Computed values

At the MACE-MPA-0 (machine-learned potential) level, the Ta5Co (100) surface (C2/m, monoclinic) (14.4 Å thick) shows a surface energy γ of 2.65 J/m².
At the AM05 level, Sr3Rh2Zn (R-3c, rhombohedral) shows a mean density of states in a window of roughly ±0.4 eV centred on EF of 0.460 states/eV per atom.
According to HSE06 hybrid DFT, a (100)-oriented film of CdCoOS (slab thickness of about 11 Å, indexed in the ordered cell, Cd atoms nearest the surface replaced with Pb) (remark: doubtful: the cells may differ in a second way, such as a distortion that only some of them made, so their differences needn't come from the stated change) has a net magnetic moment μ of 0.58 μB per atom.
According to N12, the scheelite-type YVO4 (101) surface (13.7 Å thick) has an ionization potential (IP) of 5.84 eV.
At the DFT-LDA level, In substituting for Al in TiCu3Al2 (P63/mmc) (1 in 12) shows a mean density of states in a window of roughly ±0.4 eV centred on EF of 0.471 states/eV per atom.
According to DFT (PBEsol), La2PdZn (P21/m, monoclinic) has a K0 of 51 GPa.
According to MACE-MPA-0 (machine-learned potential), the V_Ga⁰ defect in SrZn3Ga (I4mm, tetragonal) (25-atom cell, chemical potentials of the pure elements) has a ΔEf of 1.16 eV.
According to PBEsol+DMFT, a neutral Mo vacancy in MgZnMo2N4 (P-3m1) (32-atom cell) has a largest local d moment surviving at long times in the paramagnet of 0.182 Bohr magnetons and a max. instantaneous d moment of 1.663 Bohr magnetons.
At the vdW-DF2 level, InAl3P3Sb (R3m) shows a computed max. energy gap near EF of 0.752 eV and a computed ε(lowest unoccupied) − ε(highest occupied) of 0.752 eV.
According to SevenNet-l3i5 (machine-learned potential), the As_S defect (8-fold site) in NpS2 (P4/nmm, tetragonal) (1 of 16 replaced) has a substitution energy of -0.39 eV.
At the HSEsol level, ZrV3Mo2N6 (P3m1) shows a mean density of states in a window of roughly ±0.4 eV centred on EF of 0.351 states/eV per atom.
At the HISS level, the CsRb3Au4 (11-20) surface (R-3m, rhombohedral) (11.5 Å thick) shows a computed band gap of 1.23 eV.
According to PBEsol+DMFT, the CoPt2Ni3 (10-10) surface (P-3m1, trigonal) (4.6 Å thick) has a largest local d moment surviving at long times in the paramagnet of 1.728 Bohr magnetons, a max. instantaneous d moment of 1.994 Bohr magnetons and a quasiparticle mass enhancement 1/Z of 3.664.
Experimentally, undoped Ag2SeO3 (P21/c) has a band gap of 3.72 eV (powder, diffuse reflectance). At the HSE06 hybrid DFT level, the P_O defect (site 3 of 3) in Ag2SeO3 (P21/c, monoclinic) (x_P = 8.33%) (remark: doubtful: the cells may be in different spin or electronic states, so their differences needn't come from the stated change) shows a computed max. energy gap near EF of 2.076 eV and a computed ε(lowest unoccupied) − ε(highest occupied) of 0.000 eV.
At the WC level, the Se_Cl defect in Rb2TiCl4Br2 (I4/mmm, tetragonal) (1 of 16 replaced) shows a net μ_spin per cell of 1 Bohr magnetons and a maximum local spin moment of 0.684 Bohr magnetons.
At the r2SCAN+rVV10 level, the As_Hg⁰ defect in HgSnAs2 (I-42d, tetragonal) (32-atom cell, chemical potentials of the pure elements) (remark: doubtful: it includes the strain energy of another functional's geometry) shows a ΔEf of 1.49 eV.
According to PBEsol+DMFT, Sc3Fe8Ga (R3m, rhombohedral) has a largest local d moment surviving at long times in the paramagnet of 1.022 Bohr magnetons and a max. instantaneous d moment of 2.018 Bohr magnetons.
According to HSE12s, La8Sb2Se5S (Fmmm, orthorhombic) (near configuration) (remark: doubtful: it includes the strain energy of another functional's geometry) has a pair interaction energy (negative = attractive) of -0.018 eV.
At the HISS level, the KCuTe (11-20) surface (P-6m2, hexagonal) (15.4 Å thick) shows a CBM depth below vacuum of 2.25 eV.
At the N12 level, the V_Ga⁰ defect in Fe3Ni4Ga (I4/mmm, tetragonal) (32-atom cell, chemical potentials of the pure elements) (remark: doubtful: it includes the strain energy of another functional's geometry) shows a ΔEf of 3.00 eV.
According to rVV10, the (100) surface of BaMgPt2Al (I-4m2) (4.3 Å film) has a work function Φ of 2.92 eV.
According to vdW-DF3-opt2, the CrB-type SrGe (001) surface (18.6 Å thick) (remark: doubtful: it includes the strain energy of another functional's geometry) has a surface energy γ of 0.69 J/m².
At the r2SCAN meta-GGA level, the NbPd (101) surface (P4/mmm, tetragonal) (6.9 Å thick) shows a work function Φ of 4.57 eV.
According to SevenNet-l3i5 (machine-learned potential), the Y3IrO (100) surface (Cmcm, orthorhombic) (7.3 Å thick) has a surface energy γ of 0.60 J/m².
In experiments on bulk TaB2 (phase not stated), the band gap is 0 eV (metallic, no gap). According to HISS, the TaB2 (100) surface (I41/amd, tetragonal) (6.4 Å thick) has a computed band gap of 0.00 eV.
According to r2SCAN meta-GGA, the Cl_N defect in Hf2Zr2CN (Cmmm, orthorhombic) (1 of 4 replaced) has a lattice constant a of 7.687 angstrom, a b lattice parameter of 7.787 angstrom, a cell length c of 3.358 angstrom, an average of the 6 shortest interatomic distances from the doping site of 2.444 angstrom and an atomic volume change ΔΩ/Ω0 of 3.282 %.
According to EV93, the Y2SnC (11-20) surface (P63/mmc, hexagonal) (5.4 Å thick) has a computed band gap of 0.00 eV.
At the r2SCAN meta-GGA level, the SrLaCuSe3 (010) surface (P21/m, monoclinic) (8.2 Å thick) shows a surface energy γ of 0.69 J/m².
According to HSE06 hybrid DFT, the In_Pd⁰ defect in Pd2ZnIn (P4/mmm, tetragonal) (32-atom cell, chemical potentials of the pure elements) (remark: doubtful: it includes the strain energy of another functional's geometry) has a ΔEf of 1.81 eV.
At the r2SCAN meta-GGA level, Pd substituting for Ge (site 2 of 2) in 4H-Ge (P63/mmc) (1 in 32) shows a lattice constant a of 4.014 angstrom, a cell length c of 13.07 angstrom, an average of the 4 shortest interatomic distances from the doping site of 2.418 angstrom and an atomic volume change ΔΩ/Ω0 of 0.048 %.
At the r2SCAN meta-GGA level, Mo2Ir3Co3 (Amm2, orthorhombic) shows an atomic volume of 13.3 Å³/atom.
According to r2SCAN meta-GGA, the As_Te defect (site 10 of 10) in Ge2Bi2Te5 (P1, triclinic) (1 of 20 replaced) (remark: doubtful: it includes the strain energy of another functional's geometry) has a substitution energy of 0.69 eV.